First-principles data

formula  symmetry  system  measured  method  remark  result
Ga4GeC4  P6_3mc  -  -  the study of doping limits (r2SCAN, against HSE06's band edges)  -  n-type doping limit below the CBM 1.26 eV; p-type pinning energy relative to the VBM 0.11 eV; higher of the two doping limits, each measured into the gap from its band edge 1.26 eV
SrMg2P2  P-3m1  -  -  DFT (r2SCAN)  -  average volume per atom 23.2 Å³/atom
GdTa3O9  P2_1/m  -  -  hybrid DFT (HSE06)  -  calculated direct gap E_g^dir 5.05 eV; calculated band-gap energy (incl. SOC) 4.84 eV
Hf2ZnN  Cmcm  (011) surface  -  DFT (r2SCAN)  -  E_vac − E_F 3.77 eV
SrPd2Zn9  I41/amd  -  -  DFT (r2SCAN)  -  B_0 90 GPa
ZrSe5  Cmcm  -  -  rev-vdW-DF2  -  heat of formation -0.71 eV atom⁻¹
ZnAl4S7  Pmn2_1  -  -  G0W0@r2SCAN  -  calculated smallest vertical QP gap minus fundamental QP gap (G₀W₀ without e–h interaction) 0.09 eV
Heusler Co2ZrSn  Fm-3m  elements: Co and Zr  -  DFT (r2SCAN)  -  minimum Co/Zr site-exchange energy 3.58 eV
Y6TeO12  R-3  (0001) surface  -  DFT (r2SCAN)  -  valence band maximum below the vacuum level 6.27 eV
HfNb2C2  R-3m  -  -  r2SCAN+rVV10  -  D_calc 9.64 g/cm³; energy relative to the most stable decomposition products 7 meV/atom; E_coh 7.94 eV atom⁻¹; DOS at the Fermi level 0.22 per eV per atom
HoCoGe  Pnma  -  -  DFT (r2SCAN)  -  average volume per atom 17.3 Å³/atom
NiSc8Al7F48  R-3  -  -  DFT (r2SCAN)  -  heat of formation -3.94 eV atom⁻¹
Ba3Bi2MgO9  P-3m1  (01-12)-oriented surface  -  r2SCAN+rVV10  -  surface energy σ 1.09 J m⁻²
CsCuZrSe3  Cmcm  -  -  r2SCAN, of the electrons alone, at long wavelengths  -  refractive index (RI) 2.917; n_max − n_min 1.046
HfSn2  P6_222  (11-21)-oriented surface  -  DFT (r2SCAN)  on (11−21), next to Hf  dissociation barrier of adsorbed H2O (r2SCAN) 0.57 eV; r2SCAN transition-state energy for H2O dissociation -0.481 eV
Ca2Pd3Ge  R-3m  (01-12)-oriented surface  -  r2SCAN+rVV10  -  E_vac − E_F 3.52 eV
ZnAs2  P21/c  -  -  r2SCAN+rVV10  -  lowest formation energy of an A_B + B_A antisite defect pair 2.29 eV
Os3AlSi2  P4/mmm  -  -  DFT (r2SCAN)  -  net spin moment 0.00 μ_B/atom
CaZr4S8  R-3m  -  -  r2SCAN+rVV10  -  lowest formation energy of an A_B + B_A antisite defect pair 0.96 eV
LiPt2Te3  P-3m1  (0001)-oriented surface  -  RPBE  -  E_ad of O using RPBE 1.707 eV; ΔE_OOH* (RPBE) 4.05 eV; difference in adsorption energy (O minus OOH) calculated with the RPBE functional -2.34 eV
HfTi3N4  Cmmm  S at infinite dilution  -  DFT (r2SCAN)  -  solution energy of S on the N site -0.31 eV; N-site substitutional solution enthalpy of S at solute saturation 2.15 eV; ΔV per S-for-N substitution 11.1 Å3
Ga4GeSb2Se  I-42m  -  -  hybrid DFT (HSE06)  -  calculated direct gap E_g^dir 0.72 eV; calculated band-gap energy (incl. SOC) 0.52 eV
gallium orthotantalate (GaTaO4)  C2/m  -  -  hybrid DFT (HSE06)  -  calculated direct gap E_g^dir 6.15 eV; D_calc 7.01 g/cm³; energy relative to the most stable decomposition products -12 meV/atom
ScZnIn2  P4/mmm  -  -  r2SCAN+rVV10  -  equilibrium crystal shape (ECS) elongation 1.08; degree of flatness of the equilibrium particle shape 1; surface area fraction of the dominant form on the equilibrium crystal shape 41 %; surface energy weighted by Wulff facet area fractions 1.27 J m⁻²; formation energy of a 5-nanometer particle -0.208 eV atom⁻¹; particle sphericity from the Wulff construction 0.97
SmMgIn  P-62m  (11-21)-oriented surface  -  the study of a molecule's splitting in DFT (r2SCAN, on a path from the gas that only a learned potential relaxed)  on the MgIn side of (11−21)  activation barrier E_a for dissociative adsorption of H2(g) calculated with the r2SCAN functional 0 eV
TiAg3  P4/nmm  -  -  DFT (PBEsol)  -  rigidity modulus 41 GPa; Young's modulus 112 GPa
Ca2PbO4  Pbam  -  -  the study of doping limits (r2SCAN, against HSE06's band edges)  -  n-type doping limit below the CBM -0.05 eV; p-type pinning energy relative to the VBM 1.17 eV
PrCu2Ge2  I4/mmm  (112)-oriented surface, sites: 1  -  RPA, on RPBE's structures  -  RPA adsorption energy of COOH -1.01 eV; RPA adsorption energy of HCOO -1.79 eV; RPA adsorption energy of COOH relative to that of HCOO 0.78 eV
RbAgO  I4/mmm  -  volume = 23.74 Å³/atom (diffraction)  DFT (r2SCAN)  -  average volume per atom 24.4 Å³/atom
Ag3NSeO3  R3c  Ni-on-Ag substitution (Ni_Ag)  -  the study of a defect (r2SCAN, against HSE06's band edges)  -  ΔH_f of the defect at E_F = E_VBM + E_g/2 in its most favorable growth limit 1.35 eV
L10 iron platinum  P4/mmm  (201)-oriented surface  -  DFT (r2SCAN)  -  E_vac − E_F 4.55 eV
Ta2NiGa3  P63/mmc  -  -  DFT (r2SCAN)  -  average volume per atom 14.4 Å³/atom